Q: What does HSE give for ordered Hg0.75Zn0.25S (space group P-43m)?
A: The calculated largest gap near EF is 1.017 eV and the calculated energy of the lowest unoccupied state relative to the highest occupied state is 1.017 eV.

Q: What does HSE06+D3(BJ) give for the neutral I_i defect in NbVI6 (space group P-31m) (periodic cell with 24 atoms) (remark: doubtful: the run may have ended in a false, metastable or unconverged electronic or spin state)?
A: The calculated largest gap near EF is 0.325 eV and the calculated energy of the lowest unoccupied state relative to the highest occupied state is 0.000 eV.

Q: What does HSE03 give for the Nb_Ag defect in AgGaTe2 (space group I-42d) (Nb doping level: 12.5%)?
A: The calculated largest gap near EF is 0.590 eV and the calculated energy of the lowest unoccupied state relative to the highest occupied state is 0.000 eV.
In the lab, undoped AgGaTe2 (chalcopyrite, I-42d) shows a band gap of 1.32 eV (300 K).

Task: estimate the TASK result for ordered In0.125Al0.875P0.125As0.875 (space group Cm).
Answer: calculated largest gap near EF 2.346 eV and calculated energy of the lowest unoccupied state relative to the highest occupied state 2.346 eV

Task: estimate the HSE result for Se substituting for O (site 4 of 6) in ZrW2O8 (space group Pmn21) (1 in 32).
Answer: calculated largest gap near EF 3.291 eV and calculated energy of the lowest unoccupied state relative to the highest occupied state 3.291 eV
Experimentally, undoped ZrW2O8 (P213) has a band gap of 4.0 eV.

Q: What does HISS give for ScBi2AlO6 (space group P2_1/c)?
A: The calculated largest gap near EF is 4.282 eV and the calculated energy of the lowest unoccupied state relative to the highest occupied state is 4.282 eV.

Q: What does r²SCAN give for Cu2HgBr3I (space group Cm)?
A: The calculated largest gap near EF is 0.515 eV and the calculated energy of the lowest unoccupied state relative to the highest occupied state is 0.515 eV.

Q: What does HSE give for the neutral V_K defect in KYO2 (space group P6_3/mmc) (periodic cell with 32 atoms)?
A: The calculated largest gap near EF is 5.339 eV, the calculated energy of the lowest unoccupied state relative to the highest occupied state is 0.000 eV, the total spin moment per cell is 1 μ_B and the highest spin moment of any atom is 0.086 μ_B.

Q: What does DD-PBE0 give for ordered YTa0.5Nb0.5O4 (space group P1)?
A: The calculated largest gap near EF is 5.829 eV and the calculated energy of the lowest unoccupied state relative to the highest occupied state is 5.829 eV.

Q: What does GGA-PBEsol give for the Ge_Al defect in CaAl2B2O7 (space group R32) (substitution level 1/8)?
A: The calculated largest gap near EF is 3.256 eV and the calculated energy of the lowest unoccupied state relative to the highest occupied state is 0.305 eV.

Q: What does MS2 give for Ge7Si5 (space group Pm)?
A: The calculated largest gap near EF is 0.843 eV and the calculated energy of the lowest unoccupied state relative to the highest occupied state is 0.843 eV.

Q: What does HSE06+SOC give for beta-K2SO4-type Ba2SiO4?
A: The calculated largest gap near EF is 6.450 eV and the calculated energy of the lowest unoccupied state relative to the highest occupied state is 6.450 eV.

Q: What does LC-ωPBE give for Ag3CuO2 (space group R-3m)?
A: The calculated largest gap near EF is 6.615 eV and the calculated energy of the lowest unoccupied state relative to the highest occupied state is 6.615 eV.

Q: What does r2SCAN0 give for CrOF3 (space group P4_1)?
A: The calculated largest gap near EF is 5.196 eV, the calculated energy of the lowest unoccupied state relative to the highest occupied state is 5.196 eV and the highest spin moment of any atom is 1.172 μ_B.

Q: What does GGA-PBEsol give for Br substituting for S (site 1 of 5) in a sheet of TiMo2S5Se (1 in 15)?
A: The calculated largest gap near EF is 0.946 eV and the calculated energy of the lowest unoccupied state relative to the highest occupied state is 0.000 eV.

Task: estimate the HSE12s+SOC result for the Zn_Cd defect (3-fold site) in KCd4P3 (space group R-3m) (substitution level 1/16).
Answer: calculated largest gap near EF 0.742 eV and calculated energy of the lowest unoccupied state relative to the highest occupied state 0.742 eV

Task: estimate the GGA-PBEsol result for the neutral Li_i defect in ordered Sc0.25In0.25Al0.5N (space group P3m1) (periodic cell with 32 atoms).
Answer: calculated largest gap near EF 1.708 eV and calculated energy of the lowest unoccupied state relative to the highest occupied state 0.000 eV

Q: What does GGA-PBEsol give for an isolated sheet of Ag2CdP2S6?
A: The calculated largest gap near EF is 1.986 eV and the calculated energy of the lowest unoccupied state relative to the highest occupied state is 1.986 eV.

Task: estimate the HSE result for ordered In0.25Al0.75As0.5Sb0.5 (space group P-4m2).
Answer: calculated largest gap near EF 1.566 eV and calculated energy of the lowest unoccupied state relative to the highest occupied state 1.566 eV

Task: estimate the GGA-PBEsol result for ScAl2B3N6 (space group Cm).
Answer: calculated largest gap near EF 2.889 eV and calculated energy of the lowest unoccupied state relative to the highest occupied state 2.889 eV

Task: estimate the RS-DDH result for Fr2Ni3S4 (space group Fmmm).
Answer: calculated largest gap near EF 2.707 eV and calculated energy of the lowest unoccupied state relative to the highest occupied state 2.707 eV

Task: estimate the HISS result for KSbO3-type KBiO3.
Answer: calculated largest gap near EF 2.868 eV and calculated energy of the lowest unoccupied state relative to the highest occupied state 2.868 eV
In experiments on KBiO3 (phase not stated), the band gap is 2.04 eV.

Q: What does DFT-LDA give for the neutral V_Be defect (site 1 of 2) in Be2Cd2Zn3S7 (space group Cm) (periodic cell with 42 atoms) (remark: doubtful: the moment doesn't fit the electron count, so bands are partly filled on this k-mesh)?
A: The calculated largest gap near EF is 1.921 eV and the calculated energy of the lowest unoccupied state relative to the highest occupied state is 0.000 eV.

Task: estimate the HSE result for Rb substituting for K in KNaHgTe2 (space group I-4m2) (1 in 9).
Answer: calculated largest gap near EF 0.961 eV and calculated energy of the lowest unoccupied state relative to the highest occupied state 0.961 eV

Task: estimate the HSE result for the Cd_Tl defect in ThTl2Au2Te4 (space group C2/m) (substitution level 1/8) (remark: doubtful).
Answer: calculated largest gap near EF 0.305 eV and calculated energy of the lowest unoccupied state relative to the highest occupied state 0.000 eV

Q: What does DFT-LDA give for the Mg_Al defect (site 2 of 3) in InAl6N7 (space group Imm2) (Mg doping level: 16.7%) (remark: doubtful: the moment doesn't fit the electron count, so bands are partly filled on this k-mesh)?
A: The calculated largest gap near EF is 1.918 eV and the calculated energy of the lowest unoccupied state relative to the highest occupied state is 0.000 eV.

Task: estimate the r2SCAN+D3(BJ) result for the Zn_Al defect in ordered Sc0.25In0.5Al0.25N (space group P2/m) (substitution level 1/4).
Answer: calculated largest gap near EF 1.524 eV and calculated energy of the lowest unoccupied state relative to the highest occupied state 0.000 eV

Task: estimate the MS0 result for a neutral Te vacancy (site 5 of 8) in CdZnTe2 (space group R3m) (48-atom cell).
Answer: calculated largest gap near EF 0.891 eV and calculated energy of the lowest unoccupied state relative to the highest occupied state 0.891 eV

Q: What does DFT-LDA give for the P_Se defect in ordered Cd0.2Zn0.8S0.8Se0.2 (space group I-4m2) (substitution level 1/5)?
A: The calculated largest gap near EF is 1.199 eV and the calculated energy of the lowest unoccupied state relative to the highest occupied state is 0.000 eV.

Q: What does DD-RSH-CAM give for SrBi2S4 (space group R-3m)?
A: The calculated largest gap near EF is 1.907 eV and the calculated energy of the lowest unoccupied state relative to the highest occupied state is 1.907 eV.

Q: What does B3PW91 give for MgAg2SiSSe3 (space group Cm)?
A: The calculated largest gap near EF is 2.221 eV and the calculated energy of the lowest unoccupied state relative to the highest occupied state is 2.221 eV.

Q: What does GW (G0W0@HSE06) give for ordered Ga0.5Al0.5P0.125As0.875 (space group R3)?
A: The calculated largest gap near EF is 0.464 eV and the calculated energy of the lowest unoccupied state relative to the highest occupied state is 0.464 eV.